DFT results

compound, space group, lab value, method, result
zeta-vanadium pentoxide, -, V2O5 (Pmmn): volume = 12.65 Å³/atom (diffraction), r2SCAN+D4, mean atomic volume 12 Å^3/atom
Bi₈Ag₇CsF₃₂, I4/mmm, -, PBEsol, total magnetic moment per atom 0.0 Bohr magnetons per atom
Rb2CaMgF6, P4/mbm, -, DD-r2SCANH with spin-orbit coupling, calculated electronic band gap 12.8 eV
Al₄InNa₃K₂Rb₆F₂₄, Cm, -, r2SCAN, mean atomic volume 15 Å^3/atom